As measured, BeSe (sphalerite, F-43m) has a density of 4.315 g/cm³. When tetragonal beryllium selenide (P4_2/mnm, #136) is calculated with DFT-r2SCAN, the D_calc is 4.045 g/cm³, the mean nearest-neighbor separation is 2.215 Å, the length of lattice vector a is 6.275 Å, the cell parameter along the c axis is 3.669 Å and the mean distance between the selenium site and the 4 closest atoms is 2.239 Å.
When orthorhombic Al2CaGa2 (Imm2, #44) is calculated with PBEsol+D3(BJ), the density of states within about 0.2 eV of the Fermi energy is 0.269 states/eV per atom.
When Cu2GeS3 (Cc) is measured, the formation enthalpy is -214 kJ/mol (by electromotive force measurements). When monoclinic copper germanium sulfide is calculated with PET-OMat-S+D3(BJ) (machine-learned potential), the ΔH_f is -0.39 eV atom⁻¹.
When trigonal AlN2Nb (P-3m1, #164) (-1.2% biaxial strain in the (0001) plane) is calculated with DFT-PBE (remark: without LO-TO splitting), the highest-frequency Γ mode without LO–TO splitting is 704 cm⁻¹.
When RuCuAl4 (P4/mmm) is calculated with PET-OMAD-S (machine-learned potential) (remark: without LO-TO splitting), the highest-frequency Γ mode without LO–TO splitting is 392 cm⁻¹.
When corundum-type gallium oxide (+0.75% uniaxial strain along [1-100]) is calculated with DFT (LDA), the strain energy per atom is 0.481 meV/atom and the σ (uniaxial, tension positive) is 2.124 GPa.
When WMoP2Br2 (P-6m2) is calculated with rev-vdW-DF2, the length of lattice vector a is 3.225 Å, the cell parameter along the c axis is 12.41 Å, the D_calc is 7.449 g/cm³ and the mean nearest-neighbor separation is 2.551 Å.
We ran DFT-r2SCAN on a 2D slab of rhodium dioxide and found that its density of states within about 0.2 eV of the Fermi energy is 0.938 states/eV per atom.
We ran PW91 on epsilon-Cu3Sn (Pmmn, #59) (+3.6% biaxial strain in the (001) plane) and found that its density of states within about 0.2 eV of the Fermi energy is 0.252 states/eV per atom.
We ran DFT-PBE on trigonal MnS5Zn4 (P3m1, #156) and found that its atomic volume is 20.5 Å^3/atom.
We ran PET-OMAD-S (machine-learned potential) on SnGeSe2 (P4/mmm) and found that its VRH shear modulus G is 26.97 GPa, its VRH Young's modulus is 70.80 GPa, its elastic stiffness constant C11 is 97.39 GPa, its elastic stiffness constant C12 is 71.99 GPa, its elastic stiffness constant C13 is 19.22 GPa and its elastic stiffness constant C33 is 150.6 GPa.
When monoclinic NbO4Ti (P2_1/c, #14) is calculated with DFT-PBE, the largest local spin magnetic moment μ_spin is 0.427 μ_B.